Formula	Symmetry	Case	Functional	Remark	Energy of formation [eV per atom]	measured
Co8 Ti1	I4/mmm	-	PET-OMat-S (machine-learned potential)	-	-0.08	-
CoPtNi2Cu4	I4mm	-	optB88-vdW	doubtful: it includes the strain energy of another functional's geometry	0.06	-
Li1 Ru1 Si1 Ta1	F-43m	-	SG4	-	-0.53	-
Co1 Ni2 Pt1 Si4	Amm2	Amm2 order with 50% unlike pairs	LDA	doubtful: it includes the strain energy of another functional's geometry	-0.42	-
Hf3 N7 V4	C2/m	-	r2SCAN	-	-1.48	-
SrAg6Si2	P4/mmm	-	HSE06	-	-0.13	-
Ba2 Pt6 Si1	C2/m	-	PET-OMat-S (machine-learned potential)	-	-0.54	-
Br6 Cr1 Cs2 In1	Fm-3m	-	HSE06	not the ground state	-1.43	-
Co2 Fe1 Ni3	P4/mmm	-	HSE06	doubtful: it includes the strain energy of another functional's geometry	-0.10	-
Al3 Ga1 La4	C2/m	-	rev-vdW-DF2	-	-0.45	-
K1 S2 Sc1	P6_3/mmc	-	SevenNet-l3i5 (machine-learned potential)	-	-1.78	-
Cr1 K1 Se2	R-3m	-	r2SCAN	-	-1.13	-
F6 Ga1 In1 Pb1	P312	-	HSE06	doubtful: it includes the strain energy of another functional's geometry	-2.39	-
barium bismuth tantalate (BaBi2Ta2O9)	I4/mmm	-	PBEsol	-	-2.45	-
Au1 K1 Se2	P4/mbm	-	SevenNet-0 (machine-learned potential)	-	-0.62	-
Ba2 Cd1 In6	P-3m1	-	OFR2	doubtful: it includes the strain energy of another functional's geometry	-0.43	-
B2 IrAl	Pm-3m	-	revTPSS	doubtful: it includes the strain energy of another functional's geometry	-0.94	formation enthalpy -185 kJ/mol (give or take 0.018, by direct synthesis calorimetry)
Mn1 Ni6	C2/m	-	LDA	doubtful: it includes the strain energy of another functional's geometry	0.03	-
BaCaCdSb2	Cmc21	-	r2SCAN+D3(BJ)	doubtful: it includes the strain energy of another functional's geometry	-1.06	-
CoNiSn	F-43m	-	MS-PBEl	not the ground state; doubtful	0.15	-
Au3 Ni6 Pd1 Sn2	P-3m1	-	SevenNet-l3i5 (machine-learned potential)	-	-0.07	-
vanadium(IV) sulfide (VS2)	R-3m	-	MACE-MPA-0 (machine-learned potential)	doubtful: it includes the strain energy of another functional's geometry	-0.82	-
Mo3W5	Im-3m	-	MACE-MPA-0 (machine-learned potential)	-	0.00	-
Cd1 Fe6 Ga1	P4/mmm	-	r2SCAN	-	0.08	-
Ni3AlS4	I-42m	-	PBEsol	-	-0.57	-
silver gallium ditelluride (AgGaTe2)	I4/mcm	-	PBEsol	-	-0.03	AgGaTe2 (I-42d): formation enthalpy -140.2 kJ/mol, or -0.3633 eV/atom
Au2 Ba1 Bi2	P2_1/m	-	PET-OMat-S (machine-learned potential)	-	-0.52	-
Co1 Pt1 Ru1 V1	Pmmm	-	PBEsol	-	-0.31	-
SrAgSb	P-6m2	-	PBEsol	-	-0.74	-
Ag3 V1	I4/mmm	-	MACE-MPA-0 (machine-learned potential)	not the ground state	0.35	-
Cd1 Li2 S4 Sn1	I-42m	-	HSE06	-	-0.95	-
Ca1 Cu1 Fe1 Ge2	I-4m2	-	PET-OMat-S (machine-learned potential)	not the ground state	-0.32	-